* rhombohedral MgPdF<sub>6</sub> (R-3): HSE theoretical bandgap 4.08 eV
* rhombohedral Al<sub>4</sub>BAs<sub>5</sub> (R3m): r2SCAN+rVV10 hole eff. mass (directional harmonic avg.) 0.216 m₀
* cubic CoMn<sub>2</sub>Ge (F-43m), uniaxially strained by -0.75% along [001]: GGA-PBEsol (remark: doubtful) V/N 11.2 Å³ per atom
* triclinic ordered PtSSe<sub>0.5</sub>Te<sub>0.5</sub> (P1): r²SCAN DOS near E<sub>F</sub> (about ±0.4 eV) 0.228 states/eV per atom
* monoclinic SrSb<sub>3</sub> (C2/m): GGA-PBEsol bulk elastic modulus 34 GPa
* monoclinic lithium fluorosulfonate (LiSO<sub>3</sub>F) (C2/m), biaxially strained by +0.75% in the (001) plane: OFR2 theoretical lowest direct bandgap 6.121 eV
* beta-tin (I4<sub>1</sub>/amd): MS1 V/N 27.0 Å³ per atom; vs experimental value: volume 27.06 Å³/atom (298 K, diffraction)
* hexagonal InHf<sub>2</sub>N (P6<sub>3</sub>/mmc), biaxially strained by +3% in the (11-20) plane: HSE frequency of the lowest Γ-point optical mode (negative values denote imaginary frequencies) 45.83 1/cm